Computed values

Q: What does PBEsol give for SrCaAsBr (P4/mmm)?
A: The bulk modulus K is 41 GPa.

Q: What does PET-OMAD-S+D3(BJ) (machine-learned potential) give for SnGeSSe3 (Cm)?
A: The bulk modulus K is 47 GPa.

Task: estimate the PBE result for LiK2As (Cmcm).
Answer: bulk modulus K 16 GPa

Task: estimate the rigid-ion Morse (force field) result for AlScO3 (R3c).
Answer: bulk modulus K 211 GPa
Experiment gives AlScO3 (Pnma) a bulk modulus of 218 GPa (isothermal equation of state from diffraction to 5.2 GPa).

Q: What does PBE give for TaSiC2 (P6_3mc)?
A: The bulk modulus K is 199 GPa.

Task: estimate the PET-MAD-S 1.6 (machine-learned potential) result for Zr2Rh2BiSb (R3m).
Answer: bulk modulus K 136 GPa

Task: estimate the SevenNet-l3i5 (machine-learned potential) result for Al2LiNaO4 (C2/m).
Answer: bulk modulus K 136 GPa

Q: What does PBE give for diamond cubic Si (Fd-3m)?
A: The bulk modulus K is 89 GPa.
As measured, it has a bulk modulus of 99 GPa (diamond).

Task: estimate the PET-OMat-S (machine-learned potential) result for PtNiSi (I-4m2).
Answer: bulk modulus K 183 GPa

Task: estimate the PBE result for Cu3BrI2 (Imm2).
Answer: bulk modulus K 40 GPa

Task: estimate the PET-OMAD-S (machine-learned potential) result for Sn2CuPt (P-3m1).
Answer: bulk modulus K 104 GPa

Task: estimate the PET-OMat-S (machine-learned potential) result for Zr2HfN3 (I4/mmm).
Answer: bulk modulus K 240 GPa

Task: estimate the PBE result for Al2Ga2SbAs3 (Fmm2).
Answer: bulk modulus K 59 GPa

Task: estimate the SevenNet-l3i5 (machine-learned potential) result for SnHf2GeO8 (P2).
Answer: bulk modulus K 178 GPa

Task: estimate the PBEsol result for CdZn3O4 (Amm2).
Answer: bulk modulus K 120 GPa

Q: What does SevenNet-l3i5 (machine-learned potential) give for AgNi7 (Fm-3m)?
A: The bulk modulus K is 202 GPa.